Q: What does r2SCAN meta-GGA give for neutral antisite Sr on the Zn sublattice in Zn$_2$Sr$_2$Sb$_2$O (space group P6$_3$/mmc) (42 atoms per supercell)?
A: The largest shift of a host atom is 0.324 Å.

Task: estimate the BEEF-vdW result for InCuSc(11$\bar{2}$0) (space group P6$_3$/mmc) (t$_{film}$ = 9.0 Å) (remark: doubtful: it includes the strain energy of another functional's geometry).
Answer: surface energy 1.2 J/m²

Q: What does PET-OMat-S (machine-learned potential) give for Fe$_3$B$_2$ (space group P4/mbm)?
A: The formation energy is -0.3 eV per atom.

Task: estimate the HISS result for Pt$_2$ZrHfLa$_2$(001) (space group Ibam) (t$_{film}$ = 9.3 Å).
Answer: work function 3.0 eV

Q: What does GGA-PBEsol give for the (110) surface of CeSb (space group Fm-3m) (6.6 Å film)?
A: The mean distance to the nearest neighbour is 3.096 Å, the distance between the film's outermost nuclei is 4.468 Å and the shortest distance between two atoms is 3.059 Å.

Q: What does HSE06 hybrid DFT give for In$_2$Ag$_4$Au$_5$ (space group Pbam)?
A: The density of states within about 0.4 eV of the Fermi level is 0.240 states/eV per atom.

Task: estimate the r2SCAN meta-GGA result for Cu$_3$Ag$_5$(11$\bar{2}$0) (space group R3m) (t$_{film}$ = 7.0 Å).
Answer: density of states within about 0.2 eV of the Fermi level 0.254 states/eV per atom

Task: estimate the r²SCAN+rVV10 result for a neutral Fe vacancy in Hf5Fe2Au (space group I4/mcm) (32-atom cell).
Answer: density of states within about 0.4 eV of the Fermi level 0.842 states/eV per atom

Q: What does r²SCAN+SOC give for GeSi3C3Sn (space group Amm2)?
A: The density of states within about 0.2 eV of the Fermi level is 0.081 states/eV per atom.

Q: What does WC give for PtPd$_2$Nb$_2$ (space group Cmcm) (remark: doubtful: it includes the strain energy of another functional's geometry)?
A: The energy of mixing from Nb2Pt3 and Nb2Pd3 in the I4/mmm structure is 16.86 meV/atom.

Task: estimate the PET-OMat-S (machine-learned potential) result for a substitutional Co impurity at the Fe site in FeUSi (space group Pnma) (site fraction 1/8).
Answer: substitution energy -0.1 eV

Task: estimate the MACE-MPA-0 (machine-learned potential) result for a substitutional W impurity at the Mg site in cubic Mg$_2$Si (site fraction 1/32).
Answer: substitution energy 1.7 eV

Task: estimate the HSE06 hybrid DFT result for Al$_2$Ga$_3$As$_4$Sb (space group C2).
Answer: lattice constant a 5.771 Å, lattice constant b 28.86 Å, lattice constant c 4.080 Å, density 4.730 g/cm³, mean distance to the nearest neighbour 2.485 Å and mean distance from As to its 4 nearest neighbours 2.474 Å

Task: estimate the GGA-PBEsol result for Mo$_2$W$_3$Ta$_3$ (space group Immm).
Answer: density of states within about 0.2 eV of the Fermi level 0.461 states/eV per atom, shear modulus (Hill average) 115.8 GPa, Young's modulus (Hill average) 303.9 GPa, Poisson's ratio (Hill average) 0.312, longitudinal speed of sound in a polycrystal 5.071 km/s and transverse speed of sound in a polycrystal 2.652 km/s

Q: What does r2SCAN meta-GGA give for a (110) film of Zr4N (about 11 Å thick, with Ti for the outermost Zr) (remark: doubtful)?
A: The work function is 3.3 eV.

Q: What does HSE06 hybrid DFT give for a substitutional C impurity at the P site in CaPS$_3$ (space group P2$_1$/c) (site fraction 1/8)?
A: The calculated widest gap near the Fermi level is 2.604 eV, the calculated gap between filled and empty levels is 1.658 eV, the net spin moment of the cell is 1 μB and the largest spin moment on one atom is 0.232 μB.

Q: What does MACE-MPA-0 (machine-learned potential) give for La$_5$BaSb$_6$(010) (space group C2/m) (t$_{film}$ = 13.9 Å)?
A: The surface energy is 0.9 J/m².

Q: What does optB88-vdW give for Ga$_6$AuRu$_5$(001) (space group Immm) (t$_{film}$ = 19.1 Å)?
A: The work function is 4.8 eV.

Q: What does r2SCAN meta-GGA give for InHf$_4$MgN$_2$(11$\bar{2}$0) (space group P$\bar{6}$m2) (t$_{film}$ = 4.8 Å)?
A: The density of states within about 0.2 eV of the Fermi level is 0.702 states/eV per atom.

Task: estimate the GGA-PBEsol result for PtU(11$\bar{2}$0) (space group R$\bar{3}$m) (t$_{film}$ = 5.7 Å).
Answer: mean distance to the nearest neighbour 2.715 Å, distance between the film's outermost nuclei 4.132 Å and shortest distance between two atoms 2.672 Å

Task: estimate the MS-B86bl result for Re substituting for Ta in wolframite InTaO4 (space group P2/c) (1 in 4) (remark: doubtful: it includes the strain energy of another functional's geometry).
Answer: substitution energy 6.1 eV

Q: What does HSE06 hybrid DFT give for Hf substituting for Ca in CaSnO3 (space group R-3) (1 in 6)?
A: The calculated widest gap near the Fermi level is 1.665 eV and the calculated gap between filled and empty levels is 1.450 eV.
In the lab, undoped CaSnO3 (R-3) shows a band gap of 4.4 eV (powder, optical absorption).

Q: What does DFT-LDA give for AgMo$_5$(100) (space group C2/m) (t$_{film}$ = 7.7 Å)?
A: The work function is 4.4 eV.

Q: What does r2SCAN meta-GGA give for a neutral Pb-site vacancy in Pb$_3$Zr$_5$P (space group P6$_3$/mcm) (36 atoms per supercell)?
A: The density of states within about 0.4 eV of the Fermi level is 0.604 states/eV per atom.